Calculated properties

formula, symmetry, case, method, remark, result, expt.
RbAgRuCl₆, P312, on the lattice of KAgRuCl6, DFT-HSE06, "doubtful: the run may have ended in a false, metastable or unconverged electronic or spin state", largest on-site spin moment 1.319 μB, -
Sc₂MnCuSi₄, Amm2, -2.4% biaxial strain in the (001) plane, DFT-r2SCAN, -, atomic volume 13.9 Å^3/atom, -
Au₂GaSb₂, Cmc2₁, -, DFT-PBEsol, -, average DOS within approximately ±0.2 eV of the Fermi level 0.413 states/eV per atom; Hill shear modulus 19.05 GPa; VRH-averaged elastic modulus E 51.99 GPa; ν_VRH 0.365; vL (polycrystal) 2.985 km s⁻¹; S-wave velocity of the polycrystalline material 1.377 km s⁻¹, -
Sn₂Ge₂SeTe₃, Cm, +4.5% shear strain between [010] and [001], DFT (LDA), -, computed band gap 0.26 eV, -
ZrTa₆C₇, C2/m, +3% biaxial strain in the (001) plane, PET-MAD-S 1.6 (machine-learned potential), -, atomic volume 11.8 Å^3/atom, -
OsGa₂, Fddd, -, DFT-PBEsol, -, mh* (harmonic average over directions) 0.194 mₑ, -
CuCo₃Ni₂, Amm2, -, PET-OMat-S (machine-learned potential), -, enthalpy of formation 0.06 eV atom⁻¹, -
Al2PAs, Pmn21, "+2.4% uniaxial strain along [010], other dimensions held", GW (G₀W₀@HSE06), -, computed Eg^dir 2.549 eV, -
SO₂, Aea2, -, HSE06+D3, -, atomic volume 19.0 Å^3/atom, "volume 18.45 Å³/atom (143 K, diffraction)"
MnAu₉Ni₂, P4/mmm, -, PBEsol+DMFT, -, max. long-lived d moment (PM state) 3.837 μB; max. d-shell μ_inst 3.909 μB, -
Al₂B₃N₃P₂, I-4m2, -, DFT-r2SCAN, -, average DOS within approximately ±0.2 eV of the Fermi level 0.242 states/eV per atom, -
L12 TiAl3, Pm-3m, +0.75% biaxial strain in the (001) plane, MACE-MPA-0 (machine-learned potential), -, strain energy per atom 0.971 meV per atom; avg. in-plane stress (+ = tension) 1.313 GPa, -
TiPt2S5Se, P3m1, -, N12, -, average DOS within approximately ±0.2 eV of the Fermi level 0.112 states/eV per atom, -
Li2SnGeS4, Cm, -1.5% biaxial strain in the (100) plane, LAK, doubtful, mh* (harmonic average over directions) 0.696 mₑ, -
PdNiF₆, R-3, spins up-down-up-down, DFT-r2SCAN, -, largest on-site spin moment 1.697 μB; energy relative to the FM-initialized state 2.090 meV per Ni atom, -
Se, C222₁, -, PBEsol+D3(BJ), -, computed Eg^dir 1.181 eV, Se (P3221): smallest direct gap 1.95 eV (at an unstated temperature)
IrCr2SbO8, Cmmm, -, MVS, doubtful, magnetization M 0.33 μ_B/atom, -
Au2HgSiSSe3, Cm, -, GW (G₀W₀@PBEsol), -, computed Eg^dir 1.011 eV, -
ordered LuTe₀.₅S₀.₅, R-3m, -, PET-OMat-S (machine-learned potential), without LO-TO splitting, highest Γ-point phonon frequency 305 1/cm, -
Re₃Si, Fm-3m, -, r2SCAN+SOC, -, average DOS within approximately ±0.2 eV of the Fermi level 0.718 states/eV per atom, -
HfTiCoIn, P4mm, +1% uniaxial strain along [110], DFT-PBEsol, -, magnetization M 0.02 μ_B/atom, -
Ca₃HfMoO₇, I4mm, -, MACE-MPA-0 (machine-learned potential), -, atomic volume 13.8 Å^3/atom, -
Sr₃MgFe₂O₉, P-3m1, -, DFT-r2SCAN, -, electron effective mass 0.59 mₑ, -
C₆F₄I₂, P2₁/c, -1% biaxial strain in the (001) plane, r2SCAN+D3(BJ), -, computed Eg^dir 3.256 eV, -
HfZr2S6, P-31m, -, evGW0@r2SCAN, -, computed band gap 1.98 eV, -
ZrTa₂Ti₃Ge₂Si, Amm2, -, DFT-PBEsol, -, computed band gap 0.00 eV, -
Co4NiPd3, R-3m, -, DFT-r2SCAN, -, atomic volume 12.5 Å^3/atom, -
SrFeBi₂O₆, R3, "+3% uniaxial strain along [0001], other dimensions held", DFT-HSE06, -, largest on-site spin moment 4.185 μB, -
orthorhombic BaSiO₃, -, -1.2% biaxial strain in the (001) plane, rigid-ion Morse (force field), -, atomic volume 16.2 Å^3/atom, -
WMn₂Ge, P4/mmm, +2.25% biaxial strain in the (001) plane, r2SCAN-L, -, atomic volume 13.1 Å^3/atom, -
bcc Y, Im-3m, at 2 GPa, DFT-PBEsol, -, average DOS within approximately ±0.2 eV of the Fermi level 2.451 states/eV per atom; mean carrier speed at the Fermi energy 2.807 10⁵ m/s; C11 17.90 GPa; C12 60.49 GPa; C44 21.26 GPa, -
Sc₂Ga₂SnO₈, C2/m, -, GW (G₀W₀@r2SCAN), -, computed band gap 5.17 eV, -